Task: estimate the DFT (r2SCAN) result for La4PdO7 (C2/m) (remark: doubtful).
Answer: electron effective mass 0.48 m_0

Q: What does DFT (r2SCAN) give for CaMgPb2P4 (Aem2)?
A: The ΔE relative to the I-4 configuration is 19.84 meV atom⁻¹.

Task: estimate the PBE0 result for LiAgIn2Se4 (I-4) (+2% biaxial strain in the (100) plane).
Answer: calculated minimum direct band gap 2.317 eV

Q: What does rigid-ion Morse (force field) give for Li2O (Pnma) (-3% biaxial strain in the (100) plane)?
A: The total energy per atom referenced to zero strain is 10.59 meV atom⁻¹ and the ⟨σ∥⟩ (tension positive) is -7.822 GPa.

Task: estimate the GW (G₀W₀@r²SCAN) result for Ca2LaBiO6 (C2/m).
Answer: calculated minimum direct band gap 3.561 eV

Q: What does DFT-LDA give for CsRbCdFeH6 (P3m1)?
A: The calculated band gap is 1.08 eV.

Q: What does DFT-LDA give for C3Br3N3 (C2/c) (remark: doubtful: it includes the strain energy of another functional's geometry)?
A: The ΔHf is -0.05 eV atom⁻¹.
Experimentally, CNBr (Pmmn) has a formation enthalpy of 33.58 kcal/mol (298 K).

Q: What does hybrid DFT (HSE06) give for BaAg2SiSe2Te2 (Fmm2)?
A: The cell volume per atom is 29.4 A^3/atom.

Task: estimate the PET-OMat-S (machine-learned potential) result for Ba8Sn3GeP8 (P1) (-2.4% biaxial strain in the (001) plane, other dimensions held).
Answer: total energy per atom referenced to zero strain 9.797 meV atom⁻¹ and ⟨σ∥⟩ (tension positive) -2.187 GPa

Q: What does LAK give for double perovskite Sr2CrTaO6 (spin-restricted) (remark: doubtful: it includes the strain energy of another functional's geometry)?
A: The total energy with respect to the ferromagnetically initialized calculation is 2690 meV per Cr atom.

Q: What does PBEsol+DMFT give for TiMoCo3Al3 (P-4m2)?
A: The largest local d moment surviving at long times in the paramagnet is 0.166 Bohr magnetons, the largest instantaneous d-shell magnetic moment is 1.692 Bohr magnetons and the m*/m_band is 1.278.

Q: What does hybrid DFT (HSE06) give for ordered Hg0.5Zn0.5Se (Ima2)?
A: The ΔHf is -0.57 eV atom⁻¹.

Q: What does r²SCAN+D3(BJ) give for C16H8Br8GaS4Se8 (C2/c) (ε_[001] = +1%, uniaxial)?
A: The cell volume per atom is 18.9 A^3/atom.
As measured, unstrained C16H8Br8GaS4Se8 (C2/c) has a volume of 19.03 Å³/atom (293 K, diffraction).

Task: estimate the DFT (r2SCAN) result for W2Au10Zn3Pd (Amm2) (-1.5% biaxial strain in the (001) plane).
Answer: cell volume per atom 16.4 A^3/atom

Task: estimate the GFN1-xTB (tight binding) result for Ag2CaCl4 (C2/m) (remark: doubtful: it relaxed to a cell whose proportions differ from the given one's by over 8%).
Answer: orientationally averaged effective hole mass (harmonic average) 4.684 m_0, polycrystalline shear modulus in the Voigt-Reuss-Hill approximation 9.03 GPa, aggregate Young's modulus Y (VRH) 24.25 GPa, Voigt-Reuss-Hill Poisson ratio ν_VRH 0.342 and longitudinal acoustic velocity (polycrystalline average) 3.056 km s⁻¹

Q: What does OFR2 give for B19 NbPt (applied [010]–[001] shear of +1.2%)?
A: The calculated band gap is 0.00 eV.
As measured, unstrained NbPt (phase not stated) has a band gap of 0 eV (a metal, no gap).

Q: What does rev-vdW-DF2 give for Re2MoTe6 (C2/m) (external pressure of 8 GPa)?
A: The cell volume per atom is 21.9 A^3/atom.

Q: What does DFT (PBEsol) give for MnAg2 (Pnma)?
A: The density of electronic states g(E) within roughly 0.4 eV on either side of the Fermi level is 0.636 states/eV per atom and the largest local magnetic moment (spin contribution) is 3.762 Bohr magnetons.

Q: What does hybrid DFT (HSE06) give for W2Ru5Ni (Amm2) ((001) biaxial strain, ε = +2%) (remark: doubtful: the average over energy may be far from the value at the Fermi level itself, and can even change the other way)?
A: The density of electronic states g(E) within roughly 0.2 eV on either side of the Fermi level is 0.450 states/eV per atom.

Q: What does DFT (r2SCAN) give for NbMoPtAl5 (Pmm2)?
A: The ΔHf is -0.52 eV atom⁻¹.

Q: What does r²SCAN+rVV10 give for W2Co3PtNi2 (Pmm2)?
A: The ΔHf is 0.10 eV atom⁻¹.

Q: What does DFT (r2SCAN) give for AuCu2Li (I-4m2)?
A: The cell volume per atom is 13.1 A^3/atom.

Q: What does EAM (force field) give for CuAg7 (Fm-3m)?
A: The longitudinal acoustic velocity (polycrystalline average) is 3.763 km s⁻¹, the isotropic aggregate VS is 1.712 km s⁻¹ and the Debye temperature (elastic) is 225.7 K.

Task: estimate the Stillinger-Weber (force field) result for Zn2Hg2SeTe3 (P3m1).
Answer: polycrystalline shear modulus in the Voigt-Reuss-Hill approximation 17.92 GPa, aggregate Young's modulus Y (VRH) 47.92 GPa, elastic stiffness coefficient c11 75.97 GPa, elastic stiffness coefficient c12 38.19 GPa, elastic stiffness coefficient c13 34.37 GPa and elastic stiffness coefficient c33 75.28 GPa